DFT results

Task: estimate the PET-OMAD-S+D3(BJ) (machine-learned potential) result for Hf2ZrS6 (space group P-3m1) (-1.5% biaxial strain in the (0001) plane).
Answer: E_strain 4.642 meV per atom and avg. in-plane stress (+ = tension) -2.521 GPa

Q: What does LDA give for B2 RuZr (space group Pm-3m)?
A: The enthalpy of formation is -0.66 eV atom⁻¹.
When it is measured, the formation enthalpy is -137 kJ/mol, or -0.712 eV/atom (calorimetry).

Q: What does PBEsol give for CuPt-type Ga2AsSb?
A: The enthalpy of formation is -0.19 eV atom⁻¹.

Q: What does SevenNet-0 (machine-learned potential) give for a 2D sheet of bismuth tellurium chloride (+1.6% uniaxial strain along the shortest lattice vector, other dimensions fixed)?
A: The wavenumber of the lowest-lying optical phonon at the Brillouin zone centre (negative if imaginary) is 53.89 cm⁻¹.